Formula	Symmetry	Case	Functional	Remark	Calculated bandgap energy [eV]	experiment
SrNiSn2Pb	Imm2	-	OFR2	-	0.00	-
tetragonal TaTi$_2$Nb$_{12}$	I4/m	-	r2SCAN+SOC	-	0.00	-
tetragonal MnIr$_4$(110) slab	I4/m	film thickness 12.7 Å	PBEsol	not the ground state	0.00	-
MgHfZn	-	(100)-oriented slab, approximately 8 Å thick, with In on the outermost Mg sites	HSE06	-	0.00	-
SrNbNO2	I4cm	(100) surface, 8.3 Å film	HSE06	-	3.20	bulk SrNbNO2 (perovskite, I4/mcm): band gap 1.8 eV (powder, UV-vis diffuse reflectance spectroscopy)
monoclinic Ca$_2$SOCl$_2$	C2	-	r2SCAN0	-	4.50	-
Y2Pt6P	R-3m	-	HSE06	-	0.00	-
rhombohedral HfV$_3$C$_4$(11$\bar{2}$0) slab	R$\bar{3}$m	film thickness 7.5 Å	HSE06	-	0.00	-
hexagonal MnAu$_3$(0001) slab	P6$_3$/mmc	film thickness 9.4 Å	PBEsol+DMFT	not the ground state	0.00	-
ScAlGa2Nb4O16	P1	-	CAM-B3LYP	-	7.97	-
stishovite (SiO2)	P42/mnm	-	r2SCAN+rVV10	-	6.46	optical gap 8.75 eV (single crystal, 290 K, optical absorption threshold)
YAgSe2	P-421m	(001) surface, 4.3 Å film	HSE06	-	3.24	-
MnRh2Al	Fm-3m	(110) surface, 6.3 Å film	PBEsol+DMFT	-	0.00	-
TiCo$_2$Si	-	(110)-oriented slab, approximately 8 Å thick, with Rh on the outermost Co sites	SOGGA	-	0.00	-
orthorhombic LiMgInO$_3$	Imm2	-	HSE06	-	4.24	-
monoclinic ZrPtSSe$_3$	Pm	-	HSE06+D3	-	0.91	-